Calculations on BiGeTe3 (space group R-3) (+1.5% strain applied along the [1-100] axis) with DD-r2SCANH yield a computed band gap of 0.83 eV.

Calculations on CrNTi2 (space group R-3m) with PET-OMat-S (machine-learned potential) (remark: without LO-TO splitting) yield a highest Γ-point phonon frequency of 571 cm^-1.

With PBEsol, we obtain for BGa3NP3 (space group Cm) (with the lattice vectors of Ga3BNAs3) a lowest optical phonon frequency at Γ (imaginary shown as negative) of 85.28 cm^-1.

Calculations on RbKAs2F8 (space group C2) with PET-MAD-S 1.6 (machine-learned potential) yield a formation energy of -2.57 eV per atom.

Calculations on CsF6Rb2Sb (space group R3) with optB86b-vdW yield a mean atomic volume of 21.5 Å^3/atom.

With HSE06, we obtain for Au4Sc (space group I4/m) a computed band gap of 0.00 eV.

Calculations on AlGa3Mg2O8 (space group R-3m) with PBEsol yield a direction-averaged hole mass mh (harmonic mean) of 1.410 m₀, a G_Hill of 82.27 GPa, an E_VRH of 214.0 GPa, a stiffness matrix element C11 of 315.0 GPa and a stiffness matrix element C12 of 127.3 GPa.

With r2SCAN, we obtain for NaLiCuPS4 (space group I-4) (+1.6% biaxial strain in the (001) plane, other dimensions held) an average nearest-neighbor distance ⟨dNN⟩ of 2.255 Å, a minimum distance from Li to its nearest neighbors of 2.519 Å and a maximum distance from Li to its first-shell neighbors of 2.519 Å.

Calculations on BiSeCl (bismuth selenide chloride) (space group Pmmn) with r2SCAN+D3(BJ) (remark: without LO-TO splitting) yield a highest Γ-point phonon frequency of 217 cm^-1.

With PET-OMat-S (machine-learned potential), we obtain for Ni4GaAl3 (space group P4/mmm) an incompressibility of 156 GPa.

With r2SCAN, we obtain for rhombohedral lanthanum iron oxide (space group R-3c) (at a pressure of 5 GPa) a near-Fermi-level density of states (DOS, window half-width ≈ 0.2 eV) of 0.280 states/eV per atom, a spin polarization P close to the Fermi level of -24.57 % and a maximum site-projected spin moment of 3.840 Bohr magnetons. As measured, LaFeO3 (Pnma) at ambient pressure has an ordered moment of 4.6 μB (for Fe).

With r2SCANh, we obtain for low-pressure magnesium boronitride (biaxial ε∥ = -1.5%, (0001) plane) a computed direct band gap of 2.695 eV, a strain-induced change in total energy of 4.167 meV per atom and a mean in-plane stress (negative in compression) of -3.720 GPa.

Calculations on AgAt2H4Li5 (space group C222) with optB86b-vdW yield a CBM effective mass of 0.69 m₀.

With PET-OMat-S (machine-learned potential), we obtain for Ti5VC6 (space group P-3m1) a lowest optical phonon frequency at Γ (imaginary shown as negative) of 119.8 cm^-1.

Calculations on Mg2NbO6Sc (space group Fm-3m) with MACE-MPA-0 (machine-learned potential) yield a lowest optical phonon frequency at Γ (imaginary shown as negative) of -283.9 cm^-1.

Calculations on C2Co3Cr2FeGa2 (space group Fmmm) with r2SCAN yield a mean Fe–neighbor distance (2 nearest neighbors) of 1.907 Å.

Calculations on Mg4O8SiSn (space group F-43m) with PET-OMAD-S (machine-learned potential) yield a G_Hill of 75.81 GPa, an E_VRH of 196.1 GPa, a stiffness matrix element C11 of 237.9 GPa, a stiffness matrix element C12 of 118.0 GPa, a stiffness matrix element C44 of 88.68 GPa and an isotropic Poisson ratio (VRH) of 0.293.

Calculations on Co4CuNb (space group F-43m) with r2SCAN+rVV10 yield a mean atomic volume of 12.0 Å^3/atom.

With MACE-MPA-0 (machine-learned potential), we obtain for Ba2Cu (space group I4/mmm) a mean atomic volume of 41.4 Å^3/atom.

With PET-OMat-S (machine-learned potential), we obtain for Ca3EuZn2 (space group P4mm) a lowest optical phonon frequency at Γ (imaginary shown as negative) of 46.55 cm^-1.

Calculations on Au2Rb2Se4Th (space group C2/m) (with the lattice vectors of Rb2ThAu2Te4) with r2SCAN yield a lowest optical phonon frequency at Γ (imaginary shown as negative) of 17.27 cm^-1, an average ε∞ of 5.171 and a static refractive index n(0) averaged over directions of 2.274.

Calculations on Rh9Ta2Zr (space group P-3m1) with HSE06 yield a near-Fermi-level density of states (DOS, window half-width ≈ 0.4 eV) of 0.409 states/eV per atom.

With r2SCAN, we obtain for Al2AsGa3Sb4 (space group R3m) (-2.4% strain applied along the [0001] axis) a cell length a of 4.312 Å, a cell parameter along the c axis of 51.27 Å, a D_calc of 4.978 g/cc, an average nearest-neighbor distance ⟨dNN⟩ of 2.586 Å, a minimum distance from As to its nearest neighbors of 2.432 Å and a maximum distance from As to its first-shell neighbors of 2.579 Å.

With PBEsol, we obtain for Cu2ZnSnS4 (copper zinc tin sulphide) (space group P-42c) a mean atomic volume of 19.4 Å^3/atom. Experimentally, Cu2ZnSnS4 (I-4) has a volume of 20.02 Å³/atom (293 K, diffraction).

With PET-OMAD-S (machine-learned potential), we obtain for MgPdPt6 (space group Fm-3m) a G_Hill of 78.48 GPa, an E_VRH of 211.9 GPa, a stiffness matrix element C11 of 301.2 GPa, a stiffness matrix element C12 of 202.3 GPa, a stiffness matrix element C44 of 107.0 GPa and an isotropic Poisson ratio (VRH) of 0.350.

With PET-MAD-S 1.6 (machine-learned potential), we obtain for HfMoN (space group P4/nmm) an incompressibility of 236 GPa.

Calculations on LuMo5 (space group P4/mmm) (+1% [100] uniaxial strain, lateral dimensions fixed) with r2SCAN yield an average nearest-neighbor distance ⟨dNN⟩ of 2.755 Å, a minimum distance from Mo to its nearest neighbors of 2.691 Å and a maximum distance from Mo to its first-shell neighbors of 3.212 Å.

With HSE06, we obtain for InAl2AsP2 (space group P3m1) a stiffness matrix element C13 of 40.87 GPa, a stiffness matrix element C33 of 153.8 GPa, a stiffness matrix element C44 of 37.14 GPa, an isotropic Poisson ratio (VRH) of 0.269, a HV (empirical estimate) of 6.406 GPa and a longitudinal wave velocity of the polycrystalline aggregate of 6.040 km s⁻¹.

Calculations on C2BiO3 (space group C2/m) (-0.8% biaxial strain in the (100) plane) with HSE06+D3 (remark: without LO-TO splitting) yield a highest Γ-point phonon frequency of 1888 cm^-1.

Calculations on InBi (indium monobismuthide) (space group P4/nmm) (+0.75% [100]/[001] shear strain) with r2SCAN (remark: doubtful: it relaxed to a cell whose proportions differ from the given one's by over 8%) yield a near-Fermi-level density of states (DOS, window half-width ≈ 0.2 eV) of 0.248 states/eV per atom, a mean Fermi velocity ⟨vF⟩ of 6.518 10⁵ m/s, a strain-induced change in total energy of 0.119 meV per atom and a shear stress of 0.154 GPa.

With HSEsol, we obtain for Al3AsInP3 (space group Pmm2) (with the lattice vectors of GaAl3P3As) a computed band gap of 1.86 eV.

With PET-MAD-S 1.6 (machine-learned potential), we obtain for ordered Sr0.75Ca0.25Br2 (space group I4/mmm) (-1.5% strain applied along the [001] axis) a mean atomic volume of 32.5 Å^3/atom.